Computed values

## Ca2TiSnO6 in P4/mmm
mBJ results
hole mass (harmonic mean over directions): 1.367 m_e

## CoCu3 in Cmmm
SevenNet-0 (machine-learned potential) results
bulk modulus: 147 GPa

## C15 CaPd2 in Fd-3m, external pressure of 1.5 GPa
DFT (PBE) results
lattice constant a: 7.700 Å
density: 7.359 g/cm³
mean distance to the nearest neighbour: 2.879 Å
expt.: CaPd2 (C15 Cu2Mg type, Fd-3m) at ambient pressure: a = 7.665 Å

## rutile SnO2 in P42/mnm, uniaxial strain ε = -2% along [001]
rigid-ion Morse (force field) results
volume: 11.9 Å³/atom
expt.: unstrained SnO2 (P42/mnm): volume = 11.92 Å³/atom (diffraction)

## L12 Pt3Al
DFT (PBE) results
formation energy: -0.68 eV/atom
expt.: Pt3Al (P4/mbm): formation enthalpy = -280 kJ/mol (quoted from the de Boer 1988 and Pretorius 1991 compilations)

## Au2Ag3In3 in Pmm2, uniaxial strain ε = -3% along [100]
DFT (PBEsol) results
calculated band gap: 0.00 eV

## LiNbO3 in C2/m, at 12 GPa
MACE-MPA-0 (machine-learned potential) results
volume: 10.8 Å³/atom
expt.: LiNbO3 (R3c) at ambient pressure: volume = 10.63 Å³/atom (293 K, diffraction)

## rocksalt RbH, +1.5% equibiaxial strain in (001)
vdW-DF-cx results
hole mass (harmonic mean over directions): 0.934 m_e
energy relative to the unstrained cell: 1.098 meV/atom
mean in-plane stress, positive in tension: 0.409 GPa

## GeBi2Te4, sheet
DFT (PBEsol) results
remark: doubtful
electron affinity: 4.82 eV

## ordered Ga0.5Al0.5 in R-3m, sheared by +3% between the [1-100] and [0001] axes
DFT (PBEsol) results
density of states within about 0.2 eV of the Fermi level: 0.413 states/eV per atom
mean Fermi velocity: 14.08 10⁵ m/s
energy relative to the unstrained cell: 0.265 meV/atom
shear stress: 0.118 GPa

## B2 IrAl, external pressure of 3 GPa
r2SCAN meta-GGA results
lattice constant a: 2.982 Å
density: 13.72 g/cm³
mean distance to the nearest neighbour: 2.583 Å
shortest distance from Al to its first shell of neighbours: 2.583 Å
longest distance from Al to its first shell of neighbours: 2.583 Å
change in volume: -1.143 %
expt.: IrAl (Pm-3m) at ambient pressure: a = 2.983 Å (powder); IrAl (Pm-3m) at ambient pressure: density = 13.709 g/cm³ (X-ray)

## rhombohedral MoS2
PBE+D3(BJ) results
lowest optical phonon at the zone centre (negative if imaginary): 286.3 cm⁻¹

## GaP in R-3m, -1.5% equibiaxial strain in (0001)
DFT (PBEsol) results
remark: doubtful
mean electronic relative permittivity: 12.56
long-wavelength refractive index (mean over directions): 3.543
expt.: unstrained GaP (F-43m): refractive index = 3.0137 (at 4000 nm, minimum deviation); unstrained GaP (cubic, F-43m): electronic permittivity = 8.8

## Pb2TiNbO6 in P4/mmm
MACE-MPA-0 (machine-learned potential) results
lowest optical phonon at the zone centre (negative if imaginary): -71.94 cm⁻¹

## KNbCl6 in F-43m, +0.8% biaxial strain in the (001) plane
HSE06 hybrid DFT results
calculated smallest direct gap: 3.040 eV

## DyLaNi2C4 in Amm2, +1.2% equibiaxial strain in (001)
SevenNet-l3i5 (machine-learned potential) results
energy relative to the unstrained cell: 2.361 meV/atom
mean in-plane stress, positive in tension: 2.388 GPa

## CaMgSi in Pnma, uniaxial strain ε = +1.6% along [001]
PET-OMat-S+D3(BJ) (machine-learned potential) results
energy relative to the unstrained cell: 1.427 meV/atom
uniaxial stress, positive in tension: 1.281 GPa

## Ba2SrZr2Nb2O12 in R-3m
DFT (PBEsol) results
volume: 14.2 Å³/atom

## Zn2SnGeN4 in Pc, +2% uniaxial strain along [100]
PET-OMat-S (machine-learned potential) results
volume: 13.0 Å³/atom

## AsSbSeTe2 in R3m
DFT-LDA results
shear modulus (Hill average): 26.89 GPa
Young's modulus (Hill average): 66.50 GPa
elastic constant C11: 101.4 GPa
elastic constant C12: 24.13 GPa
elastic constant C13: 26.71 GPa

## ordered MoS0.5Se1.5, sheet, -0.8% in-plane biaxial strain
DFT (PBEsol) results
remark: doubtful
electron affinity: 4.02 eV

## CaMg2Bi2 in P-3m1, uniaxial strain ε = +0.5% along [1-100]
DFT (PBEsol) results
volume: 29.5 Å³/atom
expt.: unstrained CaMg2Bi2 (P-3m1): volume = 29.57 Å³/atom (173 K, diffraction)

## Si3GeSn2 in Imm2, -2% biaxial strain in the (001) plane
MACE-MPA-0 (machine-learned potential) results
volume: 24.8 Å³/atom

## Mg14AgSb in P-6m2
optB88-vdW results
density of states within about 0.4 eV of the Fermi level: 0.385 states/eV per atom